monoclinic BaBrN3 (space group P2_1/m, #11)
functional: HSE
theoretical band gap: 5.27 eV

tetragonal ordered PbS0.5Se0.5 (space group I4_1/amd, #141), (110)-oriented surface, 4.2 Å film
functional: LAK
theoretical band gap: 1.93 eV
measured: bulk PbS0.5Se0.5 (alloy, Fm-3m): band gap = 0.33 eV (300 K)

tetragonal In3S4 (space group I4_1/amd, #141), indium-site gold (4-fold site), 1 in 12
functional: GGA-PBEsol
density of states within about 0.4 eV of the Fermi level: 0.219 states/eV per atom

A15 AuTa3
functional: r²SCAN
volume: 17.7 Å³/atom
measured: volume = 17.78 Å³/atom (diffraction)

triclinic S9SeSn4Ti (space group P1, #1), neutral sulfur vacancy (site 6 of 9), 30-atom cell, from the pure elements
functional: optB86b-vdW
remark: doubtful: it includes the strain energy of another functional's geometry
formation energy: 1.77 eV

tetragonal Al2FeSc (space group P4/mmm, #123)
functional: r²SCAN
lattice constant a: 3.080 Å
lattice constant c: 6.694 Å
density: 4.046 g/cm³
mean distance to the nearest neighbour: 2.658 Å
shortest distance between two atoms: 2.557 Å

trigonal C2HfS2Zr3 (space group P3m1, #156)
functional: r²SCAN
density of states within about 0.4 eV of the Fermi level: 0.220 states/eV per atom

tetragonal RuSi2Ti2 (space group P4/mbm, #127), (100)-oriented surface, 12.3 Å film
functional: r2SCAN+rVV10
work function: 4.42 eV

cubic perovskite AgNbO3
functional: r²SCAN
volume: 12.4 Å³/atom
measured: AgNbO3 (Pbcm): volume = 12.15 Å³/atom (292 K, diffraction)

Rh4InSe8 (space group F-43m), (001) surface, 10.5 Å film
functional: r²SCAN
surface energy: 0.37 J/m2

AgCuAl2S4 (space group I-42m), In substituting for Al, 1 in 8
functional: r2SCAN+rVV10
substitution energy: 1.30 eV

tetragonal Fr2NiO2 (space group I4/mmm, #139)
functional: HSE
theoretical widest gap near the Fermi level: 3.896 eV
theoretical gap between filled and empty levels: 3.896 eV
largest spin moment on one atom: 1.410 μB

IrB (space group Pnma)
functional: r²SCAN
remark: doubtful: it includes the strain energy of another functional's geometry
formation energy: -0.24 eV/atom

tetragonal NiRh2Zn4 (space group I4/mmm, #139), zinc-site gold, 1 in 16
functional: r²SCAN
substitution energy: 1.11 eV

tetragonal ordered Hf0.5Ti0.5C (space group P4/nmm, #129), neutral carbon vacancy (next to 1 Hf and 5 Ti), 32-atom cell
functional: OFR2
density of states within about 0.4 eV of the Fermi level: 0.218 states/eV per atom

monoclinic CuMnSrTe3 (space group P2_1/m, #11), (010)-oriented surface, 8.3 Å film
functional: r²SCAN
net magnetic moment: 0.67 μB/atom